First-principles data

crystal; symmetry; case; functional; remark; result; measured
Sn₃Ge₄Se₄Te₃; R3m; -; PBEsol; -; average volume per atom 26 A^3/atom; -
CdZn₂S₂Se; I-4m2; +1% uniaxial strain along [100]; PBEsol; -; "E_strain 0.418 meV/atom; σ_uniaxial (tensile > 0) 0.711 GPa"; -
Ba₂SrSi₆N₂O₁₂; P3; at 6 GPa; GLLB-SC; -; CBM effective mass 0.52 m_0; -
HfSiSe; P4/nmm; +1% biaxial strain in the (001) plane; PBEsol; -; "cell length a 3.623 Å; unit cell dimension c 8.132 Å; mass per unit volume 8.882 g/cm^3; ⟨dNN⟩ 2.686 Å; shortest center-to-vertex distance in the Se coordination polyhedron 2.748 Å; maximum distance from Se to its first-shell neighbors 3.215 Å"; "unstrained HfSiSe (P4/nmm): a = 3.63, c = 8.32 Å; unstrained HfSiSe (tetragonal, P4/nmm): density 8.65 g/cm³ (X-ray density)"
CdGeNAs; P3m1; at 2 GPa; PBE; -; relative volume variation -2.689 %; -
SnSi₅N₈; R-3m; -; GFN1-xTB (tight binding); -; average volume per atom 9 A^3/atom; -
CO₂; P6₂22; -; PBEsol; -; "mass per unit volume 3.020 g/cm^3; ⟨dNN⟩ 1.388 Å; cell length a 4.253 Å; unit cell dimension c 4.635 Å; mean C-site bond distance (CN = 4) 1.388 Å"; CO2 (dry ice, Pa-3): density 1560 kg/m³
Hf₃ZrO₈; P-4m2; -; PBEsol; -; "lowest Γ-point phonon frequency excluding acoustic modes (imaginary reported as negative) 38.81 1/cm; direction-averaged optical dielectric constant 5.249; long-wavelength refractive index n∞ averaged over polarisation directions 2.291; birefringence n∥ − n⊥ relative to the optic axis -0.110"; -
InGaO₃; R3c; on the lattice of BiGaO3; HSE06@PBE; -; calculated min. direct gap 2.752 eV; unstrained InGaO3 (β-Ga2O3 type, C2/m): band gap 3.3 eV (approximate)
FeCoPtNi; Pmmm; -; PBEsol; -; average volume per atom 12 A^3/atom; -
InAs; -; +1.5% uniaxial strain along [111]; PBEsol; without LO-TO splitting; highest-frequency Γ mode without LO–TO splitting 206 1/cm; unstrained InAs (F-43m): highest zone-centre phonon 216.3 cm⁻¹ (Raman line scan)
Ta₃NbC₄; Pmm2; +1.5% uniaxial strain along [001]; r²SCAN; -; mean density of states in a window of roughly ±0.2 eV centred on EF 0.814 states/eV per atom; -
β-GaSe; -; -; vdW-DF-cx; without LO-TO splitting; highest-frequency Γ mode without LO–TO splitting 304 1/cm; highest zone-centre phonon 306.4 cm⁻¹ (hexagonal layered (beta), single crystal, Raman scattering)
ZrPt₃Se₈; C2/m; -; PBE+D3(BJ); -; "cell length a 22.27 Å; lattice constant b 3.753 Å; unit cell dimension c 6.368 Å; mass per unit volume 8.481 g/cm^3; ⟨dNN⟩ 2.550 Å; cell angle beta (conventional cell) 105.7 °"; -
LiBiHf2O6; P4/mmm; -; MACE-MPA-0 (machine-learned potential); without LO-TO splitting; highest-frequency Γ mode without LO–TO splitting 792 1/cm; -
TaSi₂; P6/mmm; -; r²SCAN; -; bulk modulus B0 175 GPa; TaSi2 (P6422): bulk modulus 192.5 GPa (295 K, resonant ultrasound spectroscopy)